First-principles data

r²SCAN predicts that chrome carbide (space group R-3c, rhombohedral) has a V/N of 9.3 A^3/atom. Experimentally, Cr3C2 (Pnma) has a volume of 8.98 Å³/atom (diffraction).

GGA-PBEsol gives Fe9Ge (space group C2/m, monoclinic) a lowest Γ-point phonon frequency excluding acoustic modes (imaginary reported as negative) of 140.4 cm-1.

WC gives the (010) face of AgNiSr3 (space group C2/m, monoclinic) (8.2 Å thick) (remark: doubtful: it includes the strain energy of another functional's geometry) a surface energy σ of 0.73 J/m2.

rev-vdW-DF2 predicts that the (100) face of Cd3S4Se2Zn3 (space group C2, monoclinic) (12.1 Å thick) has an electron affinity χ of 4.46 eV.

r²SCAN predicts that a substitutional Zn impurity at the Al site in a sheet of aluminum chloride (1/8 substitution) has a lattice parameter along the a axis of 5.985 Å, a vertical distance between the top and bottom atoms of 2.720 Å, an average bond length at the dopant site (6 nearest neighbors) of 2.421 Å and an areal strain based on area per atom of 0.765 %.

r2SCAN+SOC gives the (001) face of CaCs2F4 (space group I4/mmm, tetragonal) (14.7 Å thick) an E_vac − E_VBM of 6.30 eV.

GGA-PBEsol predicts that HfN2TiZr2 (space group Amm2, orthorhombic) has a formation energy of -1.40 eV per atom.

optB86b-vdW predicts that Mg2SiSnSr2 (space group P21/m, monoclinic) has a calculated bandgap energy of 0.00 eV.

SevenNet-l3i5 (machine-learned potential) gives neutral H in an interstitial position in Ge5Sn3 (space group P-4m2, tetragonal) (supercell size: 32 atoms, chemical potential limit: Sn-rich) an E_f of 0.78 eV.

GGA-PBEsol gives Hg3SSe2 (space group Cmc21) a G_H of 14.39 GPa, an E_Hill of 39.63 GPa, a ν_H of 0.377, a longitudinal wave velocity of the polycrystalline aggregate of 3.042 km s⁻¹, a S-wave velocity of the polycrystalline material of 1.351 km s⁻¹ and a Θ_D (elastic) of 149.9 K.

BEEF-vdW predicts that the (001) face of iron chromium sulfide (space group C2/m, monoclinic) (15.3 Å thick) has a magnetization M of 0.94 μB per atom.

r²SCAN predicts that AgAu3In5 (space group I-4m2, tetragonal) has an electronic density of states near the Fermi level (within about 0.2 eV) of 0.323 states/eV per atom.

GGA-PBEsol predicts that a neutral In vacancy (6-fold site) in In5MgSe8 (space group I-4m2, tetragonal) (28-site supercell, all Δμ = 0 relative to the elemental phases) (remark: doubtful: it relaxed to a cell whose proportions differ from the given one's by over 8%) has an E_f of 2.03 eV.

r²SCAN predicts that a neutral Al vacancy in Al2CoLaMg (space group P4/mmm, tetragonal) (30-site supercell, all Δμ = 0 relative to the elemental phases) has an E_f of 2.84 eV.

r²SCAN predicts that C3Ge3SiSn (space group Cm, monoclinic) has an alloy formation enthalpy from the Fmm2 parent compounds Ge3Si2C3 and Ge3Sn2C3 of -7.729 meV per atom.

rev-vdW-DF2 predicts that the (11-20) face of AsAuCa (space group P-6m2, hexagonal) (19.5 Å thick) has a WF of 4.09 eV.

r2SCAN+SOC predicts that the (100) face of BiCaRh (space group Pnma, orthorhombic) (7.3 Å thick) (remark: doubtful: it includes the strain energy of another functional's geometry) has a surface energy σ of 0.76 J/m2.

BEEF-vdW predicts that a neutral Co-on-vanadium antisite in CoRhV6 (space group Pm-3, cubic) (32-atom simulation cell) has an electronic density of states near the Fermi level (within about 0.4 eV) of 1.128 states/eV per atom.

r²SCAN gives a neutral Cl vacancy in Cs2NaYCl6 (space group Fm-3m) (30-atom cell, from the pure elements) (remark: doubtful: it includes the strain energy of another functional's geometry) an E_f of 4.78 eV.

rev-vdW-DF2 gives Ge2HfZr (space group R-3m, rhombohedral) an electronic density of states near the Fermi level (within about 0.4 eV) of 0.268 states/eV per atom.

PET-OMAD-S (machine-learned potential) predicts that YTaAl (space group P4/nmm) has an elastic modulus C44 of 31.11 GPa and a ν_H of 0.336.

DFT-LDA gives the (010) face of Bi3O6Sc (space group P21/c, monoclinic) (9.2 Å thick) an electron affinity χ of 3.53 eV.

M06-HF gives Bi4Ir4S3Te (space group R3, rhombohedral) a calculated bandgap energy of 5.38 eV.

DD-r2SCANH predicts that Se substituting for O (6-fold site) in CsNaTiO3 (space group Cmcm) (1 in 24) has a calculated maximum gap around the Fermi energy of 5.535 eV and a calculated energy gap between occupied and unoccupied states of 5.535 eV.